First-principles data

Crystal & Space group & System & experimental value & Functional & net magnetic moment μ [μ_B/atom] \\
\hline
R-phase BiFeO$_{3}$ & - & at 20 GPa & BiFeO3 (perovskite): saturation moment per atom 0.01 μB (in a saturating field, 5 K, weak ferromagnetism of canted antiferromagnet, epitaxial film, SQUID magnetometry) & PBEsol+U & 0.00 \\
FeCoPd & Imm2 & - & - & revTPSS & 1.63 \\
NiO & R$\bar{3}$m, no. 166 & - & - & PBEsol+U & 0.00 \\
AgFeOS & R3m, no. 160 & - & - & DFT (PBE) & 0.62 \\
Co2InCu & Cm & - & - & BLYP & 0.61 \\
LuTeVO$_{6}$ & P$\bar{3}$1c, no. 163 & - & - & DFT (r2SCAN) & 0.00 \\
cubic Sr$_{2}$NiWO$_{6}$ & Fm$\bar{3}$m, no. 225 & at 2 GPa & - & DFT (r2SCAN) & 0.20 \\
CsCdMnF$_{6}$ & Imma, no. 74 & - & - & PBE+U & 0.00 \\
MnFe$_{2}$PtNi$_{12}$ & R$\bar{3}$m, no. 166 & - & - & DFT (PBEsol) & 1.00 \\
MnTa2Fe & P4/mmm & - & - & DFT (PBE) & 0.18 \\
Li5FeSi2O8 & C2 & - & - & PBE+U & 0.31 \\
WReS4 & P-6m2 & at 1 GPa & - & optB86b-vdW & 0.08 \\
NiZn$_{3}$Ge$_{2}$O$_{8}$ & Pmc2$_{1}$, no. 26 & - & - & DFT (r2SCAN) & 0.14 \\
ZrVSe4 & Pc & +0.8% biaxial strain in the (001) plane & - & DFT (LDA) & 0.17 \\
Ni$_{3}$Fe & R$\bar{3}$m, no. 166 & -2.4% uniaxial strain along [0001] & unstrained Ni3Fe (Pm-3m): saturation moment per atom 1.183 μB (magnetic induction) & DFT (PBEsol) & 1.09 \\
LaCrGe3 & P63/mmc & - & saturation moment per atom 0.25 μB (hexagonal) & r2SCAN+rVV10 & 0.38 \\
Mn$_{3}$Ni$_{3}$SbP$_{2}$ & P$\bar{6}$, no. 174 & - & - & DFT (r2SCAN) & 1.16 \\
TiTaO$_{4}$ & Cmmm, no. 65 & at 5 GPa & - & LDA+U & 0.09 \\
HfNbCrN$_{3}$ & P3m1, no. 156 & +2% uniaxial strain along [0001] & - & WC & 0.38 \\
MnFe$_{3}$Co$_{2}$Ni$_{2}$ & Fmmm, no. 69 & +2% biaxial strain in the (001) plane & - & DFT (r2SCAN) & 2.24 \\
Cr$_{3}$Ag$_{4}$CuO$_{8}$ & P2, no. 3 & - & - & PBE+U & 0.10 \\
RhPt$_{2}$Ni & P3m1, no. 156 & on the lattice of RhCo2Ni & - & DFT (r2SCAN) & 0.54 \\
bcc Co & - & - & saturation moment per atom 1.41 μB (bcc) & AM05 & 1.72 \\
RhCo$_{2}$ & P$\bar{3}$m1, no. 164 & +2% biaxial strain in the (0001) plane, other dimensions held & - & DFT (PBEsol) & 1.17 \\
TiVO4 & P21/c & +1.5% biaxial strain in the (001) plane, other dimensions held & - & DFT (r2SCAN) & 0.17 \\
NaLiNi$_{6}$Ge$_{4}$ & Immm, no. 71 & - & - & DFT (PBE) & 0.00 \\
Sr$_{2}$FePtO$_{6}$ & P4/mmm, no. 123 & - & - & LDA (VWN) & 0.43 \\
NaFeAs$_{2}$O$_{7}$ & C2, no. 5 & - & - & PBE+U & 0.00 \\
Cs$_{2}$V$_{2}$OF$_{10}$ & P2/c, no. 13 & - & - & DFT (r2SCAN) & 0.00 \\
Li3CoAs2O8 & P21/c & - & - & DFT (r2SCAN) & 0.14 \\
Cs$_{2}$AuMnF$_{6}$ & Fm$\bar{3}$m, no. 225 & - & - & DFT (r2SCAN) & 0.40 \\
Cu2FeOF5 & P31 & - & - & DFT (r2SCAN) & 0.33 \\